DFT results

| Compound | Space group | System | experiment | Method | Average volume per atom [Å^3/atom] |
|---|---|---|---|---|---|
| ZrScN2 | P4/mmm | 1/1 superlattice | - | PET-OMat-S (machine-learned potential) | 11.8 |
| B2PSb | P-4m2 | at 8 GPa | - | DFT-PBEsol | 13.7 |
| W | Im-3m | -2% (111) biaxial strain | unstrained W (Im-3m): volume = 15.85 Å³/atom (298 K, diffraction) | DFT-PBEsol | 15.4 |
| rock-salt SrO | Fm-3m | -1% (111) biaxial strain | unstrained SrO (Fm-3m): volume = 14.99 Å³/atom (diffraction) | rigid-ion Morse (force field) | 16.9 |
| C3Si5 | P-4m2 | - | - | DFT (LDA) | 12.0 |
| YCd | Pm-3m | - | volume = 25.72 Å³/atom (diffraction) | DFT (LDA) | 24.1 |
| MAX-phase Ti2AlN | - | +2.4% (0001) biaxial strain | - | DFT-r2SCAN | 13.5 |
| Li3Ag | Pm-3m | - | - | DFT-PBE | 17.0 |
| L12 LaSn3 | Pm-3m | - | volume = 27.34 Å³/atom (diffraction) | PET-OMAD-S (machine-learned potential) | 26.6 |
| rutile GeO2 | P42/mnm | external pressure of 1.5 GPa | GeO2 (P42/mnm) at ambient pressure: volume = 9.22 Å³/atom (diffraction) | r²SCAN+D3(BJ) | 9.2 |
| BGaP2 | P-4m2 | - | - | DFT (LDA) | 15.1 |
| Mg2ZnO3 | P-3m1 | - | - | DFT-r2SCAN | 9.4 |
| NiAs-type RhTe | - | - | volume = 19.51 Å³/atom (diffraction) | DFT-PBEsol | 19.5 |
| CdPbO3 | R-3c | - | - | DFT-PBEsol | 14.3 |
| CoCuAl3 | P3m1 | - | - | DFT (LDA) | 13.5 |
| TaRuRhAl | P4mm | - | - | DFT-PBEsol | 14.4 |